compound & symmetry & system & functional & theoretical band gap [eV] & measured \\
\hline
monoclinic In4B3P7 & Cm & lattice fixed to that of Ga4B3P7 & PBEsol+D3(BJ) & 0.0 & - \\
rhombohedral CdCl2 & R-3m & - & r²SCAN+D3(BJ)-ATM & 4.2 & band gap 6.4 eV (single crystal, near-normal-incidence reflectance) \\